First-principles data

GGA-PBE predicts that LiMnTe<sub>2</sub> (I-42d, no. 122) has a largest atomic moment of 3.78 μB, a magnetisation of 0.38 T, a size of the spin polarisation at Fermi level of 100 % and a lead of parallel spins over the best other order of 63.3 meV per magnetic atom.

r²SCAN predicts that GdIrPb (P-62m, no. 189) has a largest atomic moment of 7.08 μB, a magnetisation of 1.25 T, a size of the spin polarisation at Fermi level of 21 % and a lead of parallel spins over the best other order of 0.0 meV per magnetic atom.

r²SCAN gives Lu<sub>2</sub>Mn<sub>3</sub>FeB<sub>4</sub> (P4<sub>2</sub>/mcm, no. 132) a largest atomic moment of 2.64 μB, a magnetisation of 0.00 T, a size of the spin polarisation at Fermi level of 0.0 % and a lead of parallel spins over the best other order of -55 meV per magnetic atom.

GGA-PBE predicts that Y<sub>4</sub>Co<sub>5</sub> (Amm2, no. 38) has a largest atomic moment of 1.57 μB, a magnetisation of 0.25 T, a size of the spin polarisation at Fermi level of 32 % and a lead of parallel spins over the best other order of 71 meV per magnetic atom.

r2SCAN+U+rVV10 gives GaWCl<sub>8</sub> (Cmcm, no. 63) (remark: the magnetic order is undecided) a largest atomic moment of 0.60 μB, a magnetisation of 0.04 T and a lead of parallel spins over the best other order of 0.0 meV per magnetic atom.

r²SCAN predicts that Hf2VCo5B2 (P4/mbm) has a largest atomic moment of 0.90 μB, a magnetisation of 0.35 T, a size of the spin polarisation at Fermi level of 72 % and a lead of parallel spins over the best other order of 13.4 meV per magnetic atom.

r2SCAN+rVV10 gives TlVCl3 (Pnma) a largest atomic moment of 2.35 μB, a magnetisation of 0.00 T and a lead of parallel spins over the best other order of -155 meV per magnetic atom.

r2SCAN+U gives CuCo<sub>2</sub>F<sub>6</sub> (C2/m, no. 12) a largest atomic moment of 2.61 μB, a magnetisation of 0.57 T and a lead of parallel spins over the best other order of -24 meV per magnetic atom.

r²SCAN gives Fe<sub>3</sub>Sb (P6<sub>3</sub>/mmc, no. 194) a largest atomic moment of 2.78 μB, a magnetisation of 1.65 T, a size of the spin polarisation at Fermi level of 34 % and a lead of parallel spins over the best other order of 46.1 meV per magnetic atom.

r²SCAN predicts that CuFeO(OH)<sub>2</sub>F (Cc, no. 9) has a largest atomic moment of 3.74 μB, a magnetisation of 0.00 T and a lead of parallel spins over the best other order of -73 meV per magnetic atom.

When CsCoO2 (Cmce) is measured, the ordered moment is 2.628 μB (for Co, 300 K, neutron powder diffraction). r2SCAN+U gives CsCoO<sub>2</sub> (Ima2, no. 46) a largest atomic moment of 2.72 μB, a magnetisation of 0.00 T and a lead of parallel spins over the best other order of -317.2 meV per magnetic atom.

r²SCAN predicts that Ta<sub>7</sub>Fe<sub>4</sub>Si<sub>2</sub>C<sub>7</sub> (I4mm, no. 107) (remark: the magnetic order is undecided) has a largest atomic moment of 2.72 μB, a magnetisation of 0.00 T, a size of the spin polarisation at Fermi level of 0.0 % and a lead of parallel spins over the best other order of 0.0 meV per magnetic atom.

r²SCAN predicts that NaAgF3 (Cc) has a largest atomic moment of 0.51 μB, a magnetisation of 0.00 T and a lead of parallel spins over the best other order of -44 meV per magnetic atom.

r2SCAN+U predicts that Ac<sub>2</sub>MnPtO<sub>6</sub> (P2<sub>1</sub>/c, no. 14) has a largest atomic moment of 4.05 μB, a magnetisation of 0.00 T and a lead of parallel spins over the best other order of -35 meV per magnetic atom.

r2SCAN+rVV10 gives lithium iron nitride (Li<sub>3</sub>FeN<sub>2</sub>) (I-42d, no. 122) a largest atomic moment of 3.21 μB, a magnetisation of 0.00 T and a lead of parallel spins over the best other order of -655.2 meV per magnetic atom.

r²SCAN gives CrMoO<sub>4</sub> (I4<sub>1</sub>md, no. 109) a largest atomic moment of 2.39 μB, a magnetisation of 0.74 T and a lead of parallel spins over the best other order of 5 meV per magnetic atom.

r2SCAN+U predicts that Mg<sub>3</sub>Cr<sub>2</sub>Si<sub>3</sub>O<sub>12</sub> garnet has a largest atomic moment of 2.43 μB, a magnetisation of 0.00 T and a lead of parallel spins over the best other order of -1 meV per magnetic atom.

GGA-PBEsol predicts that Cr<sub>4</sub>FeGaSi<sub>2</sub> (I4/mcm, no. 140) has a largest atomic moment of 1.57 μB, a magnetisation of 0.31 T, a size of the spin polarisation at Fermi level of 1 % and a lead of parallel spins over the best other order of 235 meV per magnetic atom.

r²SCAN gives Co<sub>3</sub>InC (Pm-3m, no. 221) a largest atomic moment of 1.04 μB, a magnetisation of 0.62 T, a size of the spin polarisation at Fermi level of 1 % and a lead of parallel spins over the best other order of 31 meV per magnetic atom.

GGA-PBE gives HfOsIrSn (F-43m, no. 216) a largest atomic moment of 0.36 μB, a magnetisation of 0.13 T, a size of the spin polarisation at Fermi level of 5 % and a lead of parallel spins over the best other order of 8.3 meV per magnetic atom.

GGA-PBE gives CaNiCr<sub>2</sub>O<sub>6</sub> (C2/c, no. 15) a largest atomic moment of 1.36 μB, a magnetisation of 0.19 T and a lead of parallel spins over the best other order of -143 meV per magnetic atom.

r2SCAN+U predicts that MnPd<sub>2</sub>F<sub>7</sub> (P2<sub>1</sub>, no. 4) has a largest atomic moment of 3.34 μB, a magnetisation of 0.00 T and a lead of parallel spins over the best other order of -52.5 meV per magnetic atom.

r²SCAN predicts that K2Co2W2O9 (I4/mmm) has a largest atomic moment of 2.42 μB, a magnetisation of 0.00 T and a size of the spin polarisation at Fermi level of 0.0 %.

r²SCAN predicts that CoOs2Ir5 (P4/nmm) has a largest atomic moment of 2.00 μB, a magnetisation of 0.00 T, a size of the spin polarisation at Fermi level of 0.0 % and a lead of parallel spins over the best other order of -4.5 meV per magnetic atom.